Simulation summary

Q: What does r2SCAN meta-GGA give for PtAg2 intermetallic [P-3m1]?
A: The shear modulus is 49 GPa and the Young modulus is 134 GPa.

Q: What does r2SCAN+rVV10 give for the indium bismuth selenide In2BiSe [P-3m1]?
A: The magnetization M is 0.00 Bohr magnetons per atom.

Q: What does r2SCAN meta-GGA give for Ti2Be3Ga intermetallic [R-3m]?
A: The formation energy from the elements is -0.34 eV atom⁻¹.

Q: What does HSE06 hybrid DFT give for antimony(III) telluride (Sb2Te3) [Pnma]?
A: The calculated energy gap is 0.85 eV.
As measured, Sb2Te3 (R-3m) has a band gap of 0.3 eV (300 K).

Task: estimate the r2SCAN meta-GGA result for fcc gallium (without spin polarization).
Answer: formation energy from the elements 0.14 eV atom⁻¹

Q: What does r2SCAN+U+rVV10 give for FeTe3O7Cl [P21/c]?
A: The magnetization M is 0.00 Bohr magnetons per atom.

Task: estimate the r2SCAN meta-GGA result for a (101) slab of vanadium chromium boride V3Cr2B6 [Cmmm] (without spin polarization).
Answer: surface energy 3.06 J/m²

Task: estimate the r2SCAN meta-GGA result for beta-brass (CuZn) [Pm-3m].
Answer: D_calc 8.61 g cm⁻³, cohesive energy 2.79 eV atom⁻¹ and D(E_F) 0.232 per eV per atom
Experimentally, it has a density of 8.32 g/cm³ (zhanghengite, calculated from X-ray cell).

Task: estimate the r2SCAN+U result for the tin vanadium oxide SnV3O8 [P1].
Answer: calculated E_g^dir 1.02 eV

Q: What does the RPA on the volume (on r2SCAN's orbitals) give for paraelectric LiNbO3 [R-3c]?
A: The equilibrium volume V_0 within the random phase approximation (RPA) is 10.57 Å³ per atom.
Measurements on it find a volume of 10.29 Å³/atom (diffraction).

Q: What does r2SCAN+U give for the strontium vanadium oxide SrV4O8 [P2_1/c]?
A: The calculated energy gap is 0.41 eV.

Q: What does r2SCAN meta-GGA give for Nb3Be2 [P4/mbm]?
A: The shear modulus is 78 GPa and the Young modulus is 203 GPa.

Q: What does derived from ABINIT (r2SCAN) and from the RPA on formation and cohesion (on r2SCAN's orbitals) give for L12 TiPt3 [Pm-3m]?
A: The discrepancy in energy of formation between the random-phase approximation and the exchange-correlation functional is 0.037 eV atom⁻¹.

Q: What does r2SCAN+rVV10 give for a (112) slab of Rb3Hg4Bi2 intermetallic [C2/m]?
A: The valence band maximum below the vacuum level is 3.40 eV.

Q: What does r2SCAN meta-GGA give for the lithium palladium boride Li2Pd6B [P4/mmm]?
A: The formation energy from the elements is -0.32 eV atom⁻¹.

Task: estimate the DFT (PBEsol) result for NbCoAl intermetallic [Cmcm].
Answer: compression modulus 197 GPa

Task: estimate the r2SCAN meta-GGA result for c-boron arsenide.
Answer: shear modulus 137 GPa and Young modulus 310 GPa
In experiments on BAs (F-43m), the shear modulus is 128 GPa (cubic) and the Young's modulus is 388 GPa (cubic, single crystal).

Task: estimate the r2SCAN+U result for the potassium iron titanium oxide KFeTi3O8 [Cm].
Answer: cell volume per atom 11.8 Å³ per atom

Task: estimate the r2SCAN meta-GGA result for a (210) slab of niobium silicide NbSi [Pnma].
Answer: work function Φ 4.44 eV

Task: estimate the HSE06 hybrid DFT result for strontium zinc niobate (Sr3ZnNb2O9) [P-3m1].
Answer: calculated E_g^dir 4.62 eV

Q: What does r2SCAN meta-GGA give for the (130) surface of KCuHfS3 [Cmcm]?
A: The surface energy is 0.43 J/m².

Task: estimate the r2SCAN meta-GGA result for NiBe4Al intermetallic [F-43m].
Answer: calculated energy gap 0.00 eV

Task: estimate the HSE06 hybrid DFT result for double perovskite Sr2YOsO6.
Answer: calculated E_g^dir 2.41 eV

Task: estimate the r2SCAN+U result for MgFeGe2O6 [C2/c].
Answer: shear modulus 64 GPa and Young modulus 165 GPa

Q: What does DD-r2SCANH with spin-orbit coupling give for ordered CdSn0.5Ge0.5P2 [I-4]?
A: The DD-r²SCANH direct–fundamental gap difference E_g,dir − E_g is 0.00 eV.

Task: estimate the r2SCAN meta-GGA result for Sc2Zn intermetallic [Cmcm].
Answer: cell volume per atom 20.5 Å³ per atom

Task: estimate the r2SCAN meta-GGA result for a (100) slab of magnesium aluminum oxide MgAl4O7 [C2/c].
Answer: valence band maximum below the vacuum level 7.85 eV

Q: What does r2SCAN+rVV10 give for ordered Mg0.5Hg0.5SiAs2 [I-4]?
A: The magnetization M is 0.00 Bohr magnetons per atom.

Task: estimate the HSE06 hybrid DFT result for ordered In0.75Al0.25P [P-43m].
Answer: calculated E_g^dir 2.02 eV, D_calc 4.24 g cm⁻³ and energy above the lowest-energy combination of other phases 11 meV atom⁻¹
As measured, In0.75Al0.25P (alloy, P63mc) has a band gap of 2.05 eV (nanostructure, 300 K, cathodoluminescence).

Task: estimate the HSE06 hybrid DFT result for the cesium sulfide CsS4 [Pbcm].
Answer: calculated energy gap 2.17 eV

Task: estimate the HSE06 hybrid DFT result for PrAsTe [Pnma] (remark: 4f moments left out).
Answer: magnetization M 0.00 Bohr magnetons per atom

Q: What does HSE06 hybrid DFT give for KSbTeO6 [P-31c]?
A: The calculated E_g^dir is 4.75 eV.